First-principles data

Task: estimate the r²SCAN+U fit to orders, Monte Carlo result for monoclinic Co1 F8 V1 (P21) (transition: Néel).
Answer: Néel temperature TN from a fit to the energies of magnetic orderings 163 K

Task: estimate the r²SCAN+U fit to orders, Monte Carlo result for tetragonal Cl6 Mn1 Ni1 Rb2 (P4/mmm).
Answer: Néel temperature TN from a fit to the energies of magnetic orderings 212 K

Task: estimate the r²SCAN fit to orders, Monte Carlo result for RbNaIrO4 (P-1) (transition: Néel).
Answer: Néel temperature TN from a fit to the energies of magnetic orderings 127 K

Task: estimate the r²SCAN+U fit to orders, Monte Carlo result for monoclinic Co1 F3 (C2/c) (transition: Néel).
Answer: Néel temperature TN from a fit to the energies of magnetic orderings 371 K
As measured, Co1 F3 (R-3c) has a Néel temperature of 460 K.

Q: What does r²SCAN+U fit to orders, Monte Carlo give for cubic Mn1 O1 (Pa-3) (transition: Néel)?
A: The Néel temperature TN from a fit to the energies of magnetic orderings is 495 K.
As measured, Mn1 O1 (rock-salt, Fm-3m) has a Néel temperature of 116 K (neutron diffraction).

Q: What does r²SCAN+U fit to orders, Monte Carlo give for tetragonal Fe1 O2 Rb1 (I-42d)?
A: The Néel temperature TN from a fit to the energies of magnetic orderings is 810 K.

Q: What does r²SCAN+U fit to orders, Monte Carlo give for trigonal Fe2 La3 Na1 O9 (P3c1) (transition: Néel)?
A: The Néel temperature TN from a fit to the energies of magnetic orderings is 201 K.

Task: estimate the r²SCAN+rVV10 fit to orders, Monte Carlo result for alpha-MnTe (P63/mmc) (transition: Néel).
Answer: Néel temperature TN from a fit to the energies of magnetic orderings 412 K
In the lab, it shows a Néel temperature of 307 K (NiAs (B8_1) type, from susceptibility maximum, resistivity and specific heat anomalies).